Simulation summary

Cu2InGaO4 (P-3m1) (+2.25% [1-100]/[0001] shear strain) was studied in HSE06, where its calculated lowest direct band-gap energy E_dir equals 3.014 eV. Al2GeSiO7 (Cm) (+0.5% equibiaxial strain in (001)) was studied in HSE06@PBE, where its calculated lowest direct band-gap energy E_dir equals 5.310 eV. YH2F (P4/mmm) (under an applied pressure of 6 GPa) was studied in HSE06@PBE, where its calculated lowest direct band-gap energy E_dir equals 3.478 eV. As measured, unstrained ZnO (P63mc) has a band gap of 3.2 eV (300 K). wurtzite ZnO (P63mc) (+3% biaxial strain in the (0001) plane) was studied in B3LYP, where its calculated lowest direct band-gap energy E_dir equals 2.879 eV. Within PBE, SnSe2O6 (P21/c) is found to have a calculated lowest direct band-gap energy E_dir of 3.343 eV. In experiments on unstrained CuCl (sphalerite, F-43m), the band gap is 3.4 eV (4.2 K, direct). Within GW (G0W0@LDA), wurtzite copper(I) chloride (P63mc) (+3% equibiaxial strain in (0001)) is found to have a calculated lowest direct band-gap energy E_dir of 1.740 eV. Within HSE06, Na3As-type sodium phosphide is found to have a calculated lowest direct band-gap energy E_dir of 1.044 eV. In experiments on Al0.5In0.5P (alloy, F-43m), the smallest direct gap is 2.61 eV (film, 6e+17 carriers per cm³, p-type cladding layer in laser structure, photoreflectance). InAlP2 (P-4m2) (+1% uniaxial strain along [001]) was studied in GW (G0W0@PBE), where its calculated lowest direct band-gap energy E_dir equals 2.469 eV. Within LDA, a freestanding sheet of PbSnI6 (+4.8% equibiaxial in-plane strain) is found to have a calculated lowest direct band-gap energy E_dir of 1.100 eV. Within PBE, Ga4AlAsPSb3 (Cm) (ε_[001] = -3%, uniaxial) is found to have a calculated lowest direct band-gap energy E_dir of 0.357 eV. A freestanding sheet of GeSb2SeTe3 (+1% equibiaxial in-plane strain) was studied in HSE06@PBE, where its calculated lowest direct band-gap energy E_dir equals 0.736 eV. In experiments on WMoSe4 (alloy, P63/mmc), the smallest direct gap is 1.6 eV (80 K, reflectance). Within PBE, WMoSe4 (P-3m1) is found to have a calculated lowest direct band-gap energy E_dir of 1.274 eV. Experiment gives ScN (rock-salt, Fm-3m) a smallest direct gap of 2.1 eV. scandium nitride (P-6m2) was studied in LAK, where its calculated lowest direct band-gap energy E_dir equals 0.376 eV. ScInN2 (R-3m) (under an applied pressure of 8 GPa) was studied in PBEsol, where its calculated lowest direct band-gap energy E_dir equals 2.830 eV. Experimentally, SiC (cubic, F-43m) has a smallest direct gap of 6.0 eV (300 K). SiC (P63/mmc) was studied in LDA, where its calculated lowest direct band-gap energy E_dir equals 1.707 eV. Within HSE06@PBE, bismuth oxyselenide (I4/mmm) (ε_[001] = -0.8%, uniaxial) is found to have a calculated lowest direct band-gap energy E_dir of 2.217 eV.